Computed values

Calculations on CIn2N2O2 (space group P2/m) with hybrid DFT (HSE06) yield a calculated min. direct gap of 3.82 eV.
With DFT (r2SCAN), we obtain for BNaO4Si (space group Pna2_1) (spin-unpolarized) a calculated min. direct gap of 6.13 eV.
With r2SCAN+rVV10, we obtain for GeK2O6Te (space group R3) a calculated min. direct gap of 3.90 eV.
With hybrid DFT (HSE06), we obtain for AlCRb (space group C2/m) a calculated min. direct gap of 1.87 eV.
With hybrid DFT (HSE06), we obtain for sodium bismuth titanate (space group R3) a calculated min. direct gap of 4.28 eV, a mass density of 6.01 g/cm3 and an energy above the convex hull of competing phases of 16 meV per atom. Experiment gives Bi0.5Na0.5TiO3 (rhombohedral perovskite, R3c) a band gap of 3.07 eV (powder, UV-vis absorption). Experiment gives Na0.5Bi0.5TiO3 (alloy, rhombohedral perovskite, R3c) a density of 6.01 g/cm³ (ceramic, X-ray density, powder XRD Rietveld).
Calculations on calcite-type indium borate (space group R-3c) with hybrid DFT (HSE06) yield a calculated min. direct gap of 5.28 eV.
Calculations on IrPSb (space group Pc) with hybrid DFT (HSE06) yield a calculated min. direct gap of 1.49 eV.
With hybrid DFT (HSE06), we obtain for BaS2Sr (space group P4/nmm) a calculated min. direct gap of 3.17 eV.
Calculations on Ag2MgS4Sn (space group P-42m) with hybrid DFT (HSE06) yield a calculated min. direct gap of 1.60 eV.
Calculations on La2ZnPtO6 (space group R-3) with hybrid DFT (HSE06) yield a calculated min. direct gap of 3.53 eV, a mass density of 8.45 g/cm3 and an energy above the convex hull of competing phases of 17 meV per atom.
With hybrid DFT (HSE06), we obtain for zinc tetrafluoroborate (space group P-3) a calculated min. direct gap of 9.30 eV.
With DFT (PBE), we obtain for pyrite-type silica a calculated min. direct gap of 4.03 eV. Measurements on SiO2 (P42/mnm) find an optical gap of 8.75 eV (single crystal, 290 K, optical absorption threshold).